Calculated properties

Crystal & Space group & System & Method & Remark & Result & experimental value \\
\hline
Zr2TiN3 & C2/m & - & PET-MAD-S 1.6 (machine-learned potential) & - & energy relative to the P21/m order -5.068 meV/atom & - \\
columbite-type SnO$_2$ & - & - & r²SCAN & without LO-TO splitting & highest zone-center phonon 744 cm-1 & SnO2 (rutile, P42/mnm): highest zone-centre phonon 779.5 cm⁻¹ (powder, 80 K, Raman spectroscopy) \\
rock-salt PbSe & Fm-3m & +1% biaxial strain in the (111) plane & GW (G0W0@PBE) & - & computed smallest direct gap 0.629 eV & unstrained PbSe (rocksalt, Fm-3m): smallest direct gap 0.29 eV (300 K, direct) \\
orthorhombic Ag$_5$CdSn$_2$ & No. 25 & - & GGA-PBEsol & - & lattice constant a 4.742 Å; lattice constant b 6.081 Å; lattice constant c 5.208 Å; density 9.831 g/cm³; mean distance to the nearest neighbour 2.925 Å; shortest distance from Cd to its first shell of neighbours 2.916 Å & - \\
monoclinic YScSi$_2$O$_7$ & No. 12 & C2 ordering, 67% unlike pairs & MACE-MPA-0 (machine-learned potential) & - & shear modulus (Hill average) 62.21 GPa; Young's modulus (Hill average) 162.5 GPa; highest zone-centre vibration of the computed cell 1039 cm⁻¹; energy relative to the C2 order with 100% unlike pairs 1.398 meV/atom; Poisson's ratio (Hill average) 0.306; longitudinal speed of sound in a polycrystal 7.836 km/s & - \\
Ta3SbO10 & Pmm2 & - & GGA-PBEsol & - & volume 13.8 Å³/atom & - \\
chalcopyrite MgSiP2 & I-42d & - & RPBE & - & electron effective mass 0.36 m_e & - \\
rhombohedral CuSbOSe & No. 160 & external pressure of 8 GPa & PBE0 & - & computed smallest direct gap 2.617 eV & - \\
hexagonal K$_5$AgSe$_3$ & No. 189 & biaxial ε$_∥$ = +1.5%, (0001) plane & GGA-PBEsol & - & strain normal to the (0001) plane -0.014 % & - \\
SrPd2As2 & I4/mmm & - & GGA-PBE & - & lowest optical phonon at the zone centre (negative if imaginary) 20.15 cm⁻¹ & - \\
monoclinic In$_3$AlP$_4$ & No. 8 & - & GGA-PBEsol & - & lowest optical phonon at the zone centre (negative if imaginary) 52.33 cm⁻¹ & - \\
rhombohedral HgPbSTe & No. 160 & - & GGA-PBEsol & - & volume 31.1 Å³/atom & - \\